Computed values

BaLa2Zn2 (space group Cmmm) (on the lattice of BaCa2Zn2) was studied in HSE12s, where its theoretical energy band gap equals 0.00 eV. Within hybrid DFT (HSE06), tetragonal CuScY (space group I4mm) is found to have a theoretical energy band gap of 0.00 eV. orthorhombic Sn2PbSrO6 (space group Imm2) was studied in hybrid DFT (HSE06), where its theoretical energy band gap equals 2.68 eV. Within hybrid DFT (HSE06), monoclinic CdPbSrO2ICl (space group Cm) is found to have a theoretical energy band gap of 3.74 eV. trigonal PbBr2 (space group P3m1) was studied in hybrid DFT (HSE06), where its theoretical energy band gap equals 3.45 eV. In the lab, PbBr2 (Pnma) shows an optical gap of 3.97 eV (8 K, polarized reflectance). trigonal HgMgTe2 (space group P3m1) (at 3 GPa) was studied in HSEsol, where its theoretical energy band gap equals 1.11 eV. Within hybrid DFT (HSE06), orthorhombic CuMoCa2N2 (space group Pmmm) is found to have a theoretical energy band gap of 0.00 eV. Within WC, trigonal ZrLiSe2 (space group P-3m1) (+1.5% uniaxial strain along [0001]) is found to have a theoretical energy band gap of 0.00 eV. Within hybrid DFT (HSE06), monoclinic Pb5S4Te (space group C2/m) is found to have a theoretical energy band gap of 0.93 eV. orthorhombic Cd3MgS2Te2 (space group Fmm2) was studied in DFT (r2SCAN), where its theoretical energy band gap equals 1.32 eV. cubic TiCsFrCl6 (space group F-43m) was studied in optB86b-vdW, where its theoretical energy band gap equals 2.22 eV. Within hybrid DFT (HSE06), B2NAs (space group Pmn21) is found to have a theoretical energy band gap of 0.63 eV.